First-principles data

Compound & Symmetry & System & Functional & Remark & Result & expt. \\
\hline
monoclinic CoNi3Ge2Si2 & #6 & +1.6% equibiaxial strain in (010) & GGA-PBE & - & DOS within ~0.2 eV of E_F 0.320 states/eV per atom; strain energy 1.905 meV/atom; average in-plane stress (tensile positive) 1.895 GPa & - \\
GeSi3O8 & P321 & +2% biaxial strain in the (0001) plane & GGA-PBE & - & calculated smallest direct gap 4.529 eV & - \\
monoclinic HfZr2TiO8 & #3 & +2.25% shear, axes [010] and [001] & PBEsol+U & - & electron effective mass 0.82 m0 & - \\
CrCo2Al & Fm-3m & +0.5% biaxial strain in the (111) plane & GGA-PBEsol & - & calculated bandgap energy 0.00 eV & unstrained CrCo2Al (L2_1, Fm-3m): band gap = 0 eV (metallic, no gap) \\
monoclinic ScGaSnO5 & #10 & - & SevenNet-l3i5 (machine-learned potential) & - & Hill shear modulus 60.72 GPa; Hill-averaged Young's modulus 158.6 GPa; Poisson's ratio (Hill) 0.306; speed of sound (longitudinal, polycrystalline) 6.571 km/s; v_t (polycrystal) 3.475 km/s; Debye temperature (elastic) 492.6 K & - \\
hexagonal niobium diselenide & #194 & under an applied pressure of 3 GPa & r2SCAN+rVV10 & - & DOS within ~0.2 eV of E_F 0.850 states/eV per atom & - \\
rock-salt chromium nitride & #225 & -3% axial strain along [111] at fixed cross-section & r²SCAN & not the ground state & average Fermi velocity 2.514 10⁵ m/s; near-E_F spin polarization 75.45 %; maximum atom-resolved spin moment 2.807 μB & unstrained CrN (Fm-3m): ordered moment = 2.4 μB (for Cr, in the orthorhombic phase below the Néel point, by neutron diffraction) \\
orthorhombic WMo3S8 & #25 & +2% equibiaxial strain in (010) & DFT-LDA & - & calculated bandgap energy 0.59 eV & - \\
BaPbZr2O6 & Pmm2 & +0.5% uniaxial strain along [001] & PET-OMat-S (machine-learned potential) & - & volume per atom 15.1 Å³ per atom & - \\
orthorhombic TiTaSiGe & #25 & +2% [010] uniaxial strain & r2SCAN+rVV10 & - & calculated bandgap energy 0.00 eV & - \\
monoclinic In4P3As & #8 & +1.5% biaxial strain in (001), no Poisson relaxation & HSE06@PBE & - & calculated bandgap energy 0.77 eV & - \\
rutile germanium dioxide & #136 & -1% equibiaxial strain in (100) & HSE06@PBE & - & calculated bandgap energy 3.16 eV & unstrained GeO2 (rutile, P42/mnm): band gap = 4.68 eV (10 K, optical absorption) \\
MgZnHfSe4 & C2/m & - & SevenNet-0 (machine-learned potential) & - & formation energy from the elements -1.00 eV atom⁻¹ & - \\
rhombohedral Al2PAs & #160 & - & GGA-PBEsol & without LO-TO splitting & highest Γ-point phonon frequency 416 cm^-1 & - \\
orthorhombic Ga2BAs3 & #44 & - & GGA-PBE & - & calculated smallest direct gap 0.603 eV & - \\
monoclinic Ga6P4SbAs & #6 & -1.2% equibiaxial strain in (001) & GGA-PBEsol & - & calculated bandgap energy 0.43 eV & - \\